BaAl2HfO6 (barium aluminum hafnium oxide) (#155) by HSE06@PBE -> computed min. direct gap 5.072 eV
BeZnS2 (beryllium zinc sulfide) (#156) by GW (G0W0@PBE) -> computed min. direct gap 4.414 eV
ordered Mg0.5Cd0.25Zn0.25O (#156), (11-20) biaxial strain, ε = -2% by HSE06@PBE -> computed min. direct gap 2.411 eV
ordered Sc0.75Al0.25N (#65), (001) biaxial strain, ε = +1.6% by HSEsol -> computed min. direct gap 1.258 eV
rock-salt ScN (Fm-3m) by PBE0 -> computed min. direct gap 2.719 eV [experiment: smallest direct gap 2.1 eV (rock-salt)]
HfZrBr4Cl4 (P2), +1.5% uniaxial strain along [100] by HSE06@PBE -> computed min. direct gap 4.346 eV
Ga3AlN4 (P-43m) by GW (G0W0@PBEsol) -> computed min. direct gap 3.374 eV [experiment: Ga3AlN4 (alloy, P63mc): band gap 3.95 eV (film, 106 nm, 300 K, spectroscopic ellipsometry)]
ordered Na0.6Li0.4F (#166) by WC -> computed min. direct gap 6.873 eV
HfPtS4 (hafnium platinum sulfide) (#10), (100) biaxial strain, ε = +1.5% by LAK -> computed min. direct gap 1.360 eV
WO3 (Pm-3m), -1% biaxial strain in the (001) plane by HSE06@PBE -> computed min. direct gap 3.255 eV [experiment: unstrained WO3 (P21/c): smallest direct gap 3.5 eV (direct optical gap, photoelectrochemical)]
ordered Sn0.25Si0.75O2 (#25) by HSE06 -> computed min. direct gap 5.006 eV
rock-salt LiCl (#225) by GW (G0W0@PBE) -> computed min. direct gap 9.150 eV [experiment: band gap 9.4 eV (rock salt, mostly low-temperature values)]